According to r2SCAN meta-GGA, MgS [F-43m] has a calculated band gap of 4.15 eV.
According to DFT-LDA, triclinic Bi4O7 [#2] has a calculated smallest direct gap of 1.059 eV. As measured, Bi4O7 (P-1) has a band gap of 1.82 eV (powder, UV-vis diffuse reflectance).